First-principles data

crystal; space group; system; theory; mean atomic volume [Å³/atom]; experiment
chalcopyrite CuGaS2; I-42d; -; PBEsol+D3(BJ); 18.1; volume = 18.72 Å³/atom (diffraction)
BiMg2Ba2SbH2; P4mm, tetragonal; 1 + 1 superlattice; SOGGA; 24.4; -
InAlPd6; Fm-3m, cubic; 1 + 1 superlattice; GGA-PBEsol; 15.0; -
2H-tin disulfide; P-3m1, trigonal; -; r²SCAN+D3(BJ); 23.0; -
NbTaS4; R3m, rhombohedral; 2 + 2 superlattice; LDA; 17.8; -
Zn2Rh2Ir2TiTa; P-4m2, tetragonal; 2 + 2 superlattice; PET-OMat-S (machine-learned potential); 14.7; -
CoLa2Ba; R3m, rhombohedral; -; r²SCAN; 37.3; -
Cu2AgI2Br2; P-42m, tetragonal; 2 + 2 superlattice; PET-MAD-S 1.6 (machine-learned potential); 29.6; -